formula, space group, system, theory, remark, result, observed
PdSeO4, "C2/c, No. 15", -, "r2SCAN+rVV10 with independent particles and HSE06's gap, at 589 nm", -, Δn at 589 nm (for hν < direct E_g) 0.260; n at 589 nm (for ħω < direct E_g) 2.06, -
Pb2KSbTe4, "P6_3/mmc, No. 194", -, r2SCAN+rVV10, -, frequency of the lowest-lying optical mode 15 cm⁻¹; maximum phonon frequency ω_max at Γ (with NAC) 158 cm⁻¹, -
HgTl2S2, "Pbam, No. 55", -, r2SCAN+rVV10, -, conduction-band effective mass 0.31 m_e, -
Pb2BO3F, "P321, No. 150", -, r2SCAN+rVV10, -, heat of formation -2.03 eV atom⁻¹, -
LuSCl, Pbcn, "temperature: 300, mass of: Cl, mass: 79.9", "Boltzmann equation in r2SCAN+D4, with Cl's mass set to 79.9", -, "directionally averaged κ_L at 300 K from the r2SCAN phonon BTE with one element's mass altered 3.86 W/m·K; largest eigenvalue of κ_lat (r2SCAN, phonon BTE, T = 300 K, one element's mass altered) 5.72 W/m·K; r2SCAN BTE phonon thermal conductivity κ_ph in the direction of poorest heat conduction at 300 K, with one element assigned a different mass 0.26 W/m·K; ratio of κ_ph along the most conductive direction to that along the least conductive at 300 K with one element assigned a different mass (Boltzmann transport, r²SCAN meta-GGA) 21.72; orientationally averaged lattice thermal conductivity κ_l at 300 K with monoisotopic elements and mass substitution on one species (Peierls–Boltzmann equation, r2SCAN) 3.95 W/m·K; mean phonon Γ/ω at 300 K (r2SCAN BTE, atomic mass of one species altered) 2.0 %", -
Cs3MgH5, I4/mcm, -, r2SCAN+rVV10, -, total magnetic moment per atom 0.00 Bohr magnetons per atom, -
InCdCa2, "Fm-3m, No. 225", -, DFT (PBEsol), -, heat of formation -0.45 eV atom⁻¹, -
Y3GaS6, Cmc21, -, r2SCAN meta-GGA, without LO-TO splitting, highest Γ-point phonon frequency 374 cm⁻¹, -
Zn2SCl2, I-4m2, -, r2SCAN+D4, -, atomic volume 22.4 Å³ per atom, -
CaAl2Se4, I422, -, "an independent-particle absorption spectrum (r2SCAN, shifted to G0W0's gap)", -, optical anisotropy Δn (230 nm) 0.193; refractive index n (λ = 230 nm) 3.49; theoretical absorption onset relative to the band gap 0.20 eV, -
MoSiN2S, "P3m1, No. 156", -, r2SCAN meta-GGA, -, mass density 4.71 g/cc; cohesive energy 5.55 eV atom⁻¹, -
filled skutterudite Os4BaSb12, -, -, DFT (PBEsol), -, "mean linear thermal expansion coefficient at 300 K (full QHA, PBEsol) 8.3 ppm/K; PBEsol percentage of the other modes' thermal expansion cancelled at 300 K by phonons that stiffen on expansion 1 %", -
TaRuP, F-43m, -, r2SCAN meta-GGA, -, heat of formation -0.62 eV atom⁻¹, -
Sr2SiSe3S, "P2_1, No. 4", -, HSE06 hybrid DFT, -, theoretical energy gap 3.28 eV, -
Zn2Ba3As2O2, "C2/m, No. 12", -, G0W0@r2SCAN (with r2SCAN's spin-orbit coupling added), -, theoretical direct QP gap (G₀W₀+SOC) 1.65 eV; theoretical offset of the smallest direct gap above the band gap in G0W0 with SOC 0.21 eV, -
sulvanite-type NbCu3S4, -, -, r2SCAN meta-GGA, -, atomic volume 20.6 Å³ per atom, "volume 20.80 Å³/atom (294 K, diffraction)"
TlAsO3, Pma2, -, HSE06 hybrid DFT, -, heat of formation -1.08 eV atom⁻¹, -
HfNbTe, P4/nmm, -, optB88-vdW, -, atomic volume 23.4 Å³ per atom, -
CoPdBeAl, P4mm, -, r2SCAN meta-GGA, -, maximum local moment m_max 0.84 Bohr magnetons; magnetization 0.00 T; Fermi-level spin polarization magnitude 0.0 %; energy of the lowest non-ferromagnetic order relative to the ferromagnetic state -35.8 meV per magnetic atom, -
spinel-type Al2HgSe4, -, -, the Wannier-Mott model (on r2SCAN's masses and permittivity), -, effective Bohr radius of the Mott-Wannier exciton 89.5 Å; Wannier-Mott exciton binding energy 0.009 eV, -
Al2NiMg, "Cmcm, No. 63", -, "r2SCAN, from the optical spectrum", -, conduction-electron plasma energy 5.92 eV, -
PaNaKr2Cl6, "P-3m1, No. 164", -, r2SCAN+rVV10, -, heat of formation -1.74 eV atom⁻¹, -
BeC2N3Te, "C2/m, No. 12", -, r2SCAN+rVV10, -, heat of formation 0.06 eV atom⁻¹, -
BeCsCl3, "Pm-3m, No. 221", -, r2SCAN+rVV10, -, atomic volume 21.9 Å³ per atom, -